Calculated properties

Compound, Space group, System, Functional, Remark, Top optical phonon [cm-1], observed
InAlAsBi, R3m, -, DFT-PBEsol, without LO-TO splitting, 342, -
MgHgI4, P-4m2, +1.5% biaxial strain in the (001) plane, RPBE+D3, without LO-TO splitting, 288, -
rhombohedral molybdenum(IV) sulfide, -, at 1 GPa, PBE+D3(BJ), without LO-TO splitting, 465, "MoS2 (P63/mmc) at ambient pressure: highest zone-centre phonon = 470 cm⁻¹ (300 K, infrared reflectivity)"
K2PbSnBr6, P4/mmm, -, DFT-PBE, without LO-TO splitting, 151, -